Q: What does PBE give for SnWO$_5$ (#6)?
A: The ΔH$_f$ is -1.81 eV/atom.

Task: estimate the PET-OMat-S (machine-learned potential) result for rock-salt ScP (Fm-3m).
Answer: ΔH$_f$ -1.50 eV/atom
In the lab, it shows a formation enthalpy of -343 kJ/mol (298 K, Knudsen effusion at 1767-2209 K).

Task: estimate the RPBE result for In$_3$B$_5$C (#38).
Answer: ΔH$_f$ 0.45 eV/atom

Task: estimate the r2SCAN result for indium orthovanadate (#65).
Answer: ΔH$_f$ -2.09 eV/atom

Task: estimate the rSCAN result for Pt2Ga (P-62m).
Answer: ΔH$_f$ -0.50 eV/atom

Q: What does LDA give for germanium(II) telluride (#216)?
A: The ΔH$_f$ is 0.28 eV/atom.
Experiment gives GeTe (R3m) a formation enthalpy of -7.8 kcal/mol (298 K).

Q: What does PBEsol give for CoPdNi$_2$Si$_8$ (#8)?
A: The ΔH$_f$ is -0.44 eV/atom.

Task: estimate the PET-OMat-S (machine-learned potential) result for ordered AlP$_{0.375}$As$_{0.625}$ (#6).
Answer: ΔH$_f$ -0.53 eV/atom

Task: estimate the PBEsol result for B1 indium mononitride (starting from the Pmmn structure) (remark: doubtful: it includes the strain energy of another functional's geometry).
Answer: ΔH$_f$ 0.13 eV/atom
When InN (P63mc) is measured, the formation enthalpy is -4.8 kcal/mol, or -0.104 eV/atom (298 K).

Task: estimate the r2SCAN result for ordered Cd$_{0.25}$Hg$_{0.25}$Zn$_{0.5}$S (#8).
Answer: ΔH$_f$ -0.70 eV/atom

Task: estimate the PBE result for Rh3Cu3Ni2 (R-3m).
Answer: ΔH$_f$ 0.19 eV/atom

Q: What does LDA give for NbWSSe$_3$ (#156) (remark: doubtful: it includes the strain energy of another functional's geometry)?
A: The ΔH$_f$ is -0.82 eV/atom.

Task: estimate the WC result for SrSc$_2$Si$_2$ (#99) (remark: doubtful: it includes the strain energy of another functional's geometry).
Answer: ΔH$_f$ -0.31 eV/atom

Q: What does r2SCAN give for cadmium difluoride (#180)?
A: The ΔH$_f$ is -2.14 eV/atom.
As measured, CdF2 (Fm-3m) has a formation enthalpy of -164.9 kcal/mol (298 K).

Task: estimate the PBEsol result for ordered Cd$_{0.2}$Zn$_{0.8}$O (#160).
Answer: ΔH$_f$ -1.36 eV/atom

Q: What does vdW-DF-cx give for Li$_4$CaHgSn$_2$ (#166)?
A: The ΔH$_f$ is -0.48 eV/atom.